DFT results

Crystal & Space group & System & Theory & Remark & Result & measured \\
\hline
monoclinic barium lanthanum tantalum oxide (Ba2LaTaO6) & C2/m & (010) facet, slab thickness = 9.2 Å & DFT-PBE & - & γ_surf 1.1 J m-2 & - \\
orthorhombic Mg3SSeTe & Imm2 & (100) facet, slab thickness = 4.3 Å & DFT-HSE06 & doubtful: the cells may differ in a second way, such as a distortion that only some of them made, so their differences needn't come from the stated change & calculated energy gap 3.3 eV & - \\
TaSTe & I-4m2 & neutral Ta vacancy, 24-atom cell & DFT-PBEsol & - & mean outward relaxation of the nearest neighbours around the defect -0.012 Å; greatest distance moved by any host atom 0.541 Å & - \\
Ba2NaAgCu2O4 & P-1 & neutral Ba vacancy, 30-atom cell, from the pure elements & DFT-PBE & - & formation enthalpy 4.9 eV & - \\
rhombohedral yttrium aluminum indium nitride (YAlIn2N4) & R-3m & - & PW91 & doubtful: the cell and its end members may not have kept one structure & ΔH_mix relative to YIn3N4 (R-3m) and YAl3N4 (R-3m) 78.47 meV per atom & - \\
monoclinic vanadium cobalt nickel silicide (VCo4Ni3Si4) & Pm & substitutional copper on the cobalt site (Cu_{Co}) (site 4 of 4), Cu doping level: 25% & DFT (LDA) & - & density of states within about 0.4 eV of the Fermi energy 0.765 states/eV per atom; spin polarization near the Fermi level -1.05 %; total spin magnetic moment of the cell 0.440 Bohr magnetons; largest local spin magnetic moment μ_spin 0.153 Bohr magnetons & - \\
cubic Cs2SnI6 (dicesium tin hexaiodide) & Fm-3m & - & MACE-MPA-0 (machine-learned potential) & - & cell volume per atom 48 Å^3/atom & volume = 43.67 Å³/atom (293 K, diffraction) \\
monoclinic As2Se3 (diarsenic triselenide) & P2_1/c & - & PBE+D4 & - & calculated energy gap 0.9 eV & optical gap = 2.0 eV (monoclinic, single crystal, 10 K, direct-transition fit to absorption edge) \\